Simulation summary

We ran PET-MAD-S 1.6 (machine-learned potential) on Ga2YN3 (Cm) and found that its volume is 13.5 Å³ per atom.
We ran PET-OMat-S (machine-learned potential) on BiCo2Ti (Fm-3m) and found that its formation energy is 0.07 eV per atom.
We ran rev-vdW-DF2 on perovskite-type NbRbO3 (Amm2) (uniaxial strain ∥ [001]: -1.2%) and found that its energy relative to the unstrained cell is 0.767 meV/atom and its uniaxial stress, positive in tension is -1.531 GPa.
When In4Te2SeS (P3m1) is calculated with PBE+D3(BJ), the lattice constant a is 4.148 Å, the lattice constant c is 16.95 Å, the density is 5.428 g/cm³, the mean distance to the nearest neighbour is 2.722 Å, the shortest distance from Se to its first shell of neighbours is 2.689 Å and the longest distance from Se to its first shell of neighbours is 2.689 Å.
When Zn3S2Te (P3m1) is calculated with PET-OMat-S (machine-learned potential), the shear modulus (Hill average) is 26.88 GPa, the Young's modulus (Hill average) is 69.43 GPa, the elastic constant C11 is 96.99 GPa, the elastic constant C12 is 34.41 GPa, the elastic constant C13 is 31.82 GPa and the elastic constant C33 is 110.5 GPa.
When c-TiS2 is calculated with GGA-PBEsol, the lowest optical phonon at the zone centre (negative if imaginary) is 70.51 cm⁻¹.
We ran GGA-PBE on Cr2Er3GeSi2 (Cmcm) and found that its lattice constant a is 4.150 Å, its lattice constant b is 10.85 Å and its lattice constant c is 13.71 Å.
We ran PBE+D3(BJ) on ordered MoS1.5Te0.5 (Imm2) (uniaxial strain ∥ [100]: -0.8%) and found that its longest distance from S to its first shell of neighbours is 2.420 Å and its mean transverse strain is 0.150 %.
We ran GGA-PBEsol on PtFeMn (P3m1) (remark: not the ground state) and found that its volume is 13.4 Å³ per atom.
When Ta2ScYO8 (C2) (+4.5% shear deformation between [100] and [010]) is calculated with GGA-PBE (remark: doubtful), the mean electron effective mass is 1.51 electron masses.
We ran RPBE on ZnGeN2 (R3m) (lattice fixed to that of ZnSiN2) and found that its calculated band gap is 0.00 eV. As measured, ZnGeN2 (Pna21) has a band gap of 3.4 eV (vapor-liquid-solid grown, photoluminescence).
When InB7P8 (Imm2) is calculated with LDA, the density of states within about 0.4 eV of the Fermi level is 0.055 states/eV per atom.
We ran LAK on AlGa3TlP5 (R3m) (remark: doubtful: it includes the strain energy of another functional's geometry) and found that its formation energy is -0.40 eV per atom.
When CuRh3WTa (R3m) is calculated with GGA-PBE, the density of states within about 0.2 eV of the Fermi level is 1.053 states/eV per atom.
When PbTaSe2 (P-6m2) (under 2 GPa) is calculated with r²SCAN, the volume is 23.9 Å³ per atom. When PbTaSe2 (P-6m2) at ambient pressure is measured, the volume is 23.96 Å³/atom (diffraction).
When SrBa2Si6 (P-3m1) (-0.75% (10-10) biaxial strain) is calculated with GGA-PBEsol, the calculated band gap is 0.00 eV.
When Mg4SnSiO8 (C2/m) is calculated with GGA-PBE, the volume is 10.9 Å³ per atom.
We ran r²SCAN on Sn2SbTaO6 (P4/mmm) (under 8 GPa) and found that its volume is 13.3 Å³ per atom.
We ran GGA-PBEsol on ordered In0.5Al0.5N (Cm) (uniaxial strain ∥ [010]: -0.75%) and found that its lattice constant a is 12.15 Å, its lattice constant b is 3.282 Å, its lattice constant c is 5.786 Å, its density is 5.526 g/cm³, its mean distance to the nearest neighbour is 1.957 Å and its shortest distance from Al to its first shell of neighbours is 1.868 Å.
When NaK2Cl3 (P-3m1) (+1.2% (0001) biaxial strain) is calculated with GGA-PBE (remark: without LO-TO splitting), the highest zone-center phonon frequency is 192 cm⁻¹.
When Fe3NiP4 (Pm) is calculated with GGA-PBEsol, the density of states within about 0.2 eV of the Fermi level is 0.383 states/eV per atom.
When BiTiLa2O6 (R3) (under 2 GPa) is calculated with GGA-PBE (remark: doubtful: the run may have ended in a false, metastable or unconverged electronic or spin state), the net magnetic moment is 0.00 μB per atom.
We ran LAK on Mg4Cd3S4Se3 (R3m) (+2.4% (11-20) biaxial strain) (remark: doubtful: the differences between the cells may be largely numerical noise or rounding) and found that its mean electron effective mass is 0.24 electron masses.
We ran r²SCAN+rVV10 on Sn2SSeTe2 (Cm) (remark: doubtful: it includes the strain energy of another functional's geometry) and found that its formation energy is -0.12 eV per atom.
When AlPb2TaO6 (Amm2) is calculated with GGA-PBE, the hole mass (harmonic mean over directions) is 0.506 m_e, the shear modulus (Hill average) is 58.41 GPa, the Young's modulus (Hill average) is 154.3 GPa, the Poisson's ratio (Hill average) is 0.321 and the longitudinal speed of sound in a polycrystal is 4.833 km/s.
When VSi2C3 (P3m1) is calculated with GGA-PBE (remark: doubtful: the average over energy may be far from the value at the Fermi level itself, and can even change the other way), the density of states within about 0.4 eV of the Fermi level is 0.270 states/eV per atom.
We ran GGA-PBEsol on Nb3ZrO8 (C222) and found that its volume is 12.2 Å³ per atom.
We ran GFN1-xTB (tight binding) on TiO2-II and found that its hole mass (harmonic mean over directions) is 1.084 m_e. When TiO2 (anatase, I41/amd) is measured, the hole mass is 0.8 m_e.
When KLaHf2Se6 (P4/mmm) is calculated with HSE (remark: doubtful: the step to a band edge, which was taken from another method's bands, may not hold here), the calculated band gap is 0.65 eV.
We ran GGA-PBEsol on PdPtCoFe9 (Pm) (uniaxial strain ∥ [001]: +1.6%) and found that its lattice constant a is 4.999 Å, its lattice constant b is 3.987 Å, its lattice constant c is 7.259 Å, its density is 9.924 g/cm³, its mean distance to the nearest neighbour is 2.458 Å and its shortest distance from Pd to its first shell of neighbours is 2.470 Å.
When rocksalt CsI (+1% (111) biaxial strain) is calculated with HSE06@PBE, the calculated smallest direct gap is 4.909 eV. Measurements on unstrained CsI (Pm-3m) find a band gap of 6.2 eV.
We ran GGA-PBE on Mg5ZnO6 (C2/m) (-2% biaxial strain in the (001) plane) and found that its longest distance from Zn to its first shell of neighbours is 2.154 Å and its strain normal to the (001) plane is 1.005 %.